DFT results

Within PBE, a two-dimensional crystal of MoWSe4 (uniaxially strained in-plane by -0.75%, normal to a shortest lattice vector) is found to have a calculated direct gap Eg,dir of 1.563 eV.
Within PBE, a two-dimensional crystal of indium(I) iodide (ΔL/L0 = +1% along the in-plane direction orthogonal to a shortest lattice vector, other dimensions clamped) is found to have an IP of 4.91 eV.
Nb2TiHfSi4 (Pm) ((100)-plane biaxial strain: +0.75%) was studied in r²SCAN, where its atomic volume equals 15.7 Å^3/atom.
hexagonal FeMnP (P-62m) was studied in PET-OMat-S (machine-learned potential), where its lowest ω_opt(Γ) (< 0 if imaginary) equals 159.3 cm-1.
Within r²SCAN, FeKBr4 (P4/mmm) (remark: doubtful) is found to have a me* of 2.56 m₀.
Within PBEsol, Nb5N6 (P63/mcm) is found to have a unit-cell edge length a of 5.179 Å, a unit-cell parameter c of 10.31 Å, a mass density of 7.608 g/cm³, an average distance from each atom to its closest neighbor of 2.138 Å, a shortest Nb nearest-neighbour distance of 2.129 Å and a distance from niobium to the furthest atom in its first coordination sphere of 2.182 Å. In experiments on it, a = 5.193, c = 10.38 Å (diffraction).
Within CHGNet 0.3.0 (machine-learned potential), Pt3Fe (P4/mmm) ((001)-plane biaxial strain: +2.25%) is found to have an elastic strain energy of 5.077 meV per atom and a half-trace of the in-plane stress tensor (compression negative) of 2.172 GPa.
ScNbH2 (Pmmm) (+2.4% uniaxial strain along [100]) was studied in PBEsol, where its atomic volume equals 11.4 Å^3/atom.
Tl2As2HfS6 (P-3) was studied in GW (G0W0@PBE), where its calculated direct gap Eg,dir equals 2.712 eV.
Within PBEsol, LaV2BiO6 (R32) is found to have a near-Fermi-level density of states (DOS, window half-width ≈ 0.2 eV) of 0.610 states/eV per atom, a spin polarization around the Fermi energy of 91.11 % and a highest spin magnetic moment among all atomic sites of 1.673 μ_B.
Al2GaInAsP2Sb (Pm) (sheared by +1.5% between the [001] and [010] axes) was studied in WC (remark: doubtful: the gap is so narrow that the bands may be inverted), where its harmonic mean of the directional hole effective masses equals 0.154 m₀.
Within PBEsol, HfWCrN3 (P3m1) (remark: not the ground state) is found to have a formation energy of -0.85 eV per atom.